First-principles data

With r2SCAN+rVV10, we obtain for NiAs-type magnesium telluride an enthalpy of formation of -1.0 eV atom⁻¹. Measurements on MgTe (P63mc) find a formation enthalpy of -208 kJ/mol, or -1.08 eV/atom (powder, tabulated experimental enthalpy).

Calculations on tetragonal Cd2GeSe4 (I-42m) with r2SCAN+rVV10 yield an enthalpy of formation of -0.5 eV atom⁻¹.

With r2SCAN, we obtain for orthorhombic Li3La (Cmcm) an enthalpy of formation of 0.1 eV atom⁻¹.

Calculations on rhombohedral BiInSe3 (R-3m) with r2SCAN+rVV10 yield an enthalpy of formation of -0.5 eV atom⁻¹.